DFT results

We ran r²SCAN on tetragonal Be2NiO3 (P-4m2) and found that its calculated E_gap is 0.21 eV.
When orthorhombic LaOS (Cmce) is calculated with HSE06, the calculated E_gap is 2.50 eV. In the lab, LaOS (Cmce) shows an optical gap of 2.56 eV (the onset of absorption within the sulphur pairs, at an unstated temperature, by diffuse reflectance, on a powder).
When CsTl4Al5HfGe4O20 (P-4) is calculated with HSE06, the calculated E_gap is 4.76 eV.
When tetragonal WOBr4 (I4) is calculated with HSE06, the calculated E_gap is 1.95 eV.
When orthorhombic HgBe2Te3 (Imm2) is calculated with r²SCAN, the calculated E_gap is 1.45 eV.
When rhombohedral Ir3Te4 (R-3m) is calculated with rev-vdW-DF2, the calculated E_gap is 0.00 eV.
We ran HSE06 on spinel MgRh2O4 (Fd-3m) and found that its calculated E_gap is 3.10 eV.
We ran HSE06 on BiAsSe3 (Pnma) and found that its calculated E_gap is 1.06 eV.